Calculated properties

We ran PBE+D4 on the beta-Ga2O3 (1 0 0) surface (slab thickness = 18.2 Å) and found that its VBM depth below vacuum is 7.12 eV.
We ran PBE+D3(BJ) on a 2D sheet of tetradymite-type Sb2SeTe2 [R-3m] (1-layer slab) and found that its VBM depth below vacuum is 4.88 eV.
When a 2D sheet of BN [P-6m2] (3 layers thick) is calculated with DFT (LDA), the VBM depth below vacuum is 6.06 eV.
We ran DFT-r2SCAN on the AgBr2K (10-10) surface [P-3m1] (slab thickness = 11.0 Å) and found that its VBM depth below vacuum is 5.66 eV.
We ran HSE06@PBE on a 2D sheet of Sb2Se3 [Pnma] (2 layers thick) and found that its VBM depth below vacuum is 5.23 eV. In the lab, Sb2Se3 (orthorhombic, Pbnm setting, Pnma) shows an ionisation energy of 5.13 eV ((100) face, XPS valence band edge and secondary electron cut-off).
When a (0 1 0) slab of demicheleite-(I) (BiIS) (slab thickness = 8.4 Å) is calculated with PBE0@PBE, the VBM depth below vacuum is 7.11 eV. In the lab, BiIS (Pnma) shows an ionisation energy of 6.1 eV (approximate, BiOI contamination on sample surface).
We ran DFT-PBEsol on the rock-salt PbSe (0 0 1) surface [Fm-3m] (slab thickness = 12.4 Å) and found that its VBM depth below vacuum is 4.43 eV.
We ran DFT-HSE06 on the Hg3S2Te (11-20) surface [P3m1] (slab thickness = 8.8 Å) and found that its VBM depth below vacuum is 5.75 eV.
We ran DFT-PBEsol on tungsten on the molybdenum site (WMo) (next to 2 S, 1 Se and 3 Te) in a sheet of Mo4S3SeTe4 (substituted fraction x = 1/16) (remark: doubtful) and found that its VBM depth below vacuum is 5.81 eV.
When a (100)-cut slab of MgTe3Zn2 (slab thickness ca. 11 Å, Miller indices {110} in the underlying cubic lattice, Se substitution at the outermost Te positions) is calculated with DFT-HSE06, the VBM depth below vacuum is 5.98 eV.
When the C2Cs2Pt (11-20) surface [P-3m1] (slab thickness = 5.8 Å) is calculated with LAK, the VBM depth below vacuum is 1.04 eV.
When the beta-CSi (1 1 0) surface (d_slab = 9.2 Å, hydrogen termination) is calculated with DFT-PBEsol, the VBM depth below vacuum is 5.07 eV.
When the AlAs2In2Sb (1 0 0) surface [Imm2] (slab thickness = 4.3 Å) is calculated with DFT (LDA), the VBM depth below vacuum is 5.27 eV.
We ran BLYP on a 2D sheet of GaS4Sb3Te2 (remark: doubtful) and found that its VBM depth below vacuum is 4.76 eV.
When the O2Ti (10-11) surface [P3121] (slab thickness = 7.8 Å) is calculated with DFT-PBE, the VBM depth below vacuum is 7.87 eV. When O2Ti (anatase, I41/amd) is measured, the ionisation energy is 7.3 eV (valence band maximum relative to vacuum).
When the (10-10) surface of wurtzite AlAs [P63mc] (17.4 Å film) is calculated with DFT-PBEsol, the VBM depth below vacuum is 5.35 eV. In experiments on AlAs (F-43m), the ionisation energy is 6 eV.